{"formula": "hexagonal GaGe", "sg": "P6₃mc", "xc": "MS2", "DOS near E_F (about ±0.2 eV) [states/eV per atom]": 0.368}
{"formula": "Ta", "sg": "Im-3m", "xc": "SCAN", "B_0 [GPa]": 210, "expt.": "bulk modulus 196.3 GPa (bcc, polycrystal, 298 K)"}
{"formula": "trigonal Hf₂S₂SeTe", "sg": "P3m1", "xc": "PBE+D3(BJ)", "heat of formation [eV/atom]": -1.2}
{"formula": "rock-salt YAs", "sg": "Fm-3m", "case": "at 4.5 GPa", "xc": "PBEsol", "remark": "without LO-TO splitting", "highest optical phonon frequency at Γ [cm⁻¹]": 210}
{"formula": "CuInAl4S8", "sg": "R3m", "case": "-1% biaxial strain in the (11-20) plane", "xc": "PBE", "ε_zz (z normal to the (112̄0) plane) [%]": 0.739}
{"formula": "monoclinic ordered Ge₀.₅Si₄.₅C", "sg": "Pm", "case": "+2% [100] uniaxial strain", "xc": "PET-OMAD-S (machine-learned potential)", "average volume per atom [A^3/atom]": 16}
{"formula": "trigonal AlB₃N₂P₂", "sg": "P3m1", "case": "P = 1.5 GPa", "xc": "GFN1-xTB (tight binding)", "average volume per atom [A^3/atom]": 10}
{"formula": "BaSrTi2O6", "sg": "R3m", "case": "-2.4% biaxial strain in the (0001) plane", "xc": "rigid-ion Morse (force field)", "remark": "doubtful", "average volume per atom [A^3/atom]": 12}
{"formula": "Cs2LiGaH4F2", "sg": "C2/m", "case": "+1% uniaxial strain along [001]", "xc": "LDA", "average volume per atom [A^3/atom]": 15}
{"formula": "trigonal ordered Cd₀.₅Zn₀.₅Se", "sg": "P3m1", "xc": "PBEsol0", "calculated smallest direct gap [eV]": 2.046, "expt.": "Cd0.5Zn0.5Se (alloy, F-43m): band gap 2.1 eV (experimental value quoted from Adachi's 2009 compilation)"}
{"formula": "monoclinic YNbO₄", "sg": "P2/c", "xc": "PBE", "calculated smallest direct gap [eV]": 3.715, "expt.": "YNbO4 (C2/c): band gap 4.1 eV"}
{"formula": "hexagonal SiO₂", "sg": "P6₂22", "xc": "HSE06@PBE", "calculated E_gap [eV]": 7.5, "expt.": "SiO2 (phase not stated): band gap 9.0 eV (indirect)"}
{"formula": "CuGaOSe", "sg": "R3m", "case": "at 1.5 GPa", "xc": "WC", "DOS near E_F (about ±0.2 eV) [states/eV per atom]": 0.412, "average band velocity magnitude at E_F [10⁵ m/s]": 3.023}
{"formula": "Sc2GeSiO7", "sg": "Cm", "case": "-1.6% biaxial strain in the (001) plane", "xc": "HSE06", "remark": "doubtful: it includes the strain energy of another functional's geometry", "strain energy E_s [meV atom⁻¹]": 6.121}
{"formula": "rhombohedral Sb", "sg": "R3̄m", "case": "under biaxial strain of +2% in the (0001) plane", "xc": "r²SCAN+D3(BJ)", "remark": "doubtful", "DOS near E_F (about ±0.2 eV) [states/eV per atom]": 0.084}
{"formula": "trigonal GeZnO₂", "sg": "P3m1", "xc": "optB86b-vdW", "remark": "doubtful: it includes the strain energy of another functional's geometry", "heat of formation [eV/atom]": -1.2}
{"formula": "rhombohedral In₅Ga₂PAs₆", "sg": "R3m", "case": "+1.5% biaxial (0001) strain at constant perpendicular cell length", "xc": "SevenNet-0 (machine-learned potential)", "strain energy E_s [meV atom⁻¹]": 4.219, "⟨σ_∥⟩ (tension positive) [GPa]": 1.556}
{"formula": "Fe2PtNi9", "sg": "P4/mmm", "xc": "EAM (force field)", "G_H [GPa]": 70.68, "Young's modulus (Voigt–Reuss–Hill average) [GPa]": 187.0, "elastic modulus C11 [GPa]": 228.0, "elastic modulus C12 [GPa]": 150.0, "elastic modulus C13 [GPa]": 154.3, "elastic modulus C33 [GPa]": 211.3}
{"formula": "rhombohedral SnGeSi₂O₈", "sg": "R3m", "xc": "rigid-ion Morse (force field)", "remark": "without LO-TO splitting", "highest optical phonon frequency at Γ [cm⁻¹]": 1096}
{"formula": "orthorhombic CaAl₂HfO₆", "sg": "Imm2", "case": "+2.4% [100] uniaxial strain", "xc": "WC", "m_e* [m₀]": 1.07}
{"formula": "tetragonal Ba₃Pb₂", "sg": "P4₃2₁2", "xc": "PBE+D3(BJ)", "remark": "doubtful: the gap is so narrow that the bands may be inverted", "harmonic average of the effective mass of holes over crystal directions [m₀]": 0.706}
{"formula": "orthorhombic Hf₂TiNbN₄", "sg": "Pmn2₁", "case": "under biaxial strain of -2% in the (001) plane", "xc": "rSCAN", "average volume per atom [A^3/atom]": 10}
{"formula": "trigonal ordered MoS₁.₅Se₀.₅", "sg": "P3m1", "xc": "PBE0@PBE", "calculated E_gap [eV]": 1.8, "expt.": "MoS1.5Se0.5 (alloy, P63/mmc): optical gap 1.79 eV (1 layer, photoluminescence)"}
{"formula": "NiAl5", "sg": "P4/mmm", "xc": "MACE-MPA-0 (machine-learned potential)", "softest optical mode frequency at q = 0 (negative if unstable) [cm⁻¹]": 72.01}